Simulation summary

When TaMoNi12Ga2 (space group I4/mmm, tetragonal) is calculated with MACE-MPA-0 (machine-learned potential), the mean atomic volume is 12 Å³/atom. We ran HSE12 on Co2Pt4AuPd (space group P4mm, tetragonal) and found that its D(E) averaged from about 0.2 eV below to about 0.2 eV above EF is 0.352 states/eV per atom, its spin polarisation in the vicinity of the Fermi level is -10.81 % and its highest spin moment of any atom is 2.489 Bohr magnetons. When Nb2CrFe3 (space group P63/mmc, hexagonal) (uniaxially strained by +2.4% along [0001]) is calculated with HISS, the D(E) averaged from about 0.4 eV below to about 0.4 eV above EF is 0.441 states/eV per atom, the spin polarisation in the vicinity of the Fermi level is 48.94 % and the highest spin moment of any atom is 3.030 Bohr magnetons. We ran HSE06 on CaMn3SiGe3O12 (space group R-3, rhombohedral) (remark: not the ground state) and found that its formation energy from the elements is -2.0 eV atom⁻¹. We ran r2SCAN on V4C2GaSn (space group P-6m2) and found that its mean atomic volume is 13 Å³/atom. When Sr2MnWO6 (space group P21/c, monoclinic) is calculated with HSE06 (remark: not the ground state), the mean atomic volume is 13 Å³/atom. In experiments on it, the volume is 12.92 Å³/atom (diffraction). When Ru3CrN4 (space group R-3m, rhombohedral) (using the Ti3CrN4 cell parameters) is calculated with PBEsol (remark: doubtful), the net magnetization is 0.0 μB/atom. We ran HSE06 on NdRh2Cd (space group Pmma, orthorhombic) (remark: doubtful: it includes the strain energy of another functional's geometry) and found that its formation energy from the elements is -0.5 eV atom⁻¹. We ran MN12-SX on Zr2AgGa3 (space group R-3m, rhombohedral) and found that its computed band gap Eg is 0.0 eV. We ran SOGGA11 on Sc4Pt2PdNi (space group R-3m, rhombohedral) (under 12 GPa pressure) and found that its computed band gap Eg is 0.0 eV. When NiAg2Cu4 (space group R3m, rhombohedral) is calculated with LDA, the D(E) averaged from about 0.2 eV below to about 0.2 eV above EF is 0.445 states/eV per atom. When Mg3ScTe4 (space group Cmmm, orthorhombic) (using the Mg3YTe4 cell parameters) is calculated with PBEsol, the nearest-neighbor distance averaged over all atoms is 2.988 Å and the ⟨d⟩ from the Sc site to its 6 NNs is 2.983 Å.